formula & symmetry & method & result & experiment \\
\hline
CrVO$_3$ & Pnma, orthorhombic & r2SCAN+U & net magnetic moment 1.0 μB per atom & - \\
I & P4$_1$2$_1$2, tetragonal & PBE & volume 48 Å³ per atom & I (Cmce): volume 42.63 Å³/atom (diffraction) \\
KGdSe$_2$ & R$\bar{3}$m, rhombohedral & r2SCAN & calculated least direct gap 2.39 eV & - \\
Mn$_4$Ni$_3$CuP$_4$ & P$\bar{4}$3m, cubic & r2SCAN & density 5.83 g/cm³; energy above competing phases 168 meV/atom; cohesive energy 4.10 eV/atom; states at Fermi level 0.21 per eV per atom & - \\